Computed values

PBE gives tetragonal MnN (manganese mononitride) [I4̄m2] a volume of 9.9 Å³/atom.
rigid-ion Morse (force field) gives bridgmanite (MgSiO3) [Pnma] a volume of 8.7 Å³/atom. When it is measured, the volume is 8.12 Å³/atom (diffraction).
AM05 predicts that VSnS4 [Cmmm] (at 1.5 GPa) has a net magnetic moment of 0.17 μB/atom.
PBEsol gives monoclinic Pt₈GeSi₃ [P2/m] a lattice constant a of 4.102 Å, a lattice constant b of 5.572 Å, a lattice constant c of 8.202 Å, a density of 15.26 g/cm³, a mean distance to the nearest neighbour of 2.457 Å and a β of the conventional cell of 94.51 °.
PBEsol gives a sheet of V₂Sn₃O₈ (+1.2% equibiaxial in-plane strain) an ionization energy of 5.69 eV.
PBEsol gives Ta3NbC4 [I4/mmm] a formation energy of -0.67 eV/atom.
r2SCAN+rVV10 predicts that tetragonal CdSn₅O₆ [P4mm] has a density of states within about 0.4 eV of the Fermi level of 0.147 states/eV per atom.
WC gives trigonal Zn₃MgS₄ [P3m1] a calculated smallest direct gap of 2.255 eV. Experiment gives Zn0.75Mg0.25S (alloy, P63mc) a band gap of 3.95 eV (film, 300 K, optical transmission).
SevenNet-0+D3(BJ) (machine-learned potential) predicts that tetragonal Pb₂CsCl₅ [I4/mcm] (under an applied pressure of 2 GPa) has a volume of 27.7 Å³/atom. In experiments on Pb2CsCl5 (I4/mcm) at ambient pressure, the volume is 30.19 Å³/atom (223 K, diffraction).
PBEsol predicts that hexagonal Zn₆HfSrGe₃ [P6̄] (under biaxial strain of +0.8% in the (0001) plane) has a strain normal to the (0001) plane of -0.598 %.
PBE+U gives trigonal Mn₂BaP₂O₈ [P3̄] a formation energy of -2.82 eV/atom.
PBEsol gives tetragonal Ni₂PrB₂C [I4/mmm] (under biaxial strain of -1.2% in the (110) plane) (remark: doubtful: the cells may be in different spin or electronic states, so their differences needn't come from the stated change) a net magnetic moment of 0.35 μB/atom.
PBE predicts that 3R-copper aluminum oxide (under biaxial strain of -2.4% in the (0001) plane) has an energy relative to the unstrained cell of 13.54 meV/atom and a mean in-plane stress, positive in tension of -8.882 GPa.
LAK gives alpha-tungsten disilicide (uniaxially strained by +2.4% along [110]) a density of states within about 0.2 eV of the Fermi level of 0.067 states/eV per atom.
PBEsol predicts that cubic Sr2NiWO6 [Fm-3m] (-1.6% biaxial strain in the (111) plane) has a net magnetic moment of 0.20 μB/atom.
r2SCAN predicts that rhombohedral Sc₂BiTiO₆ [R3] (using the TiBiFe₂O₆ cell parameters) has a largest spin moment on one atom of 0.471 μB.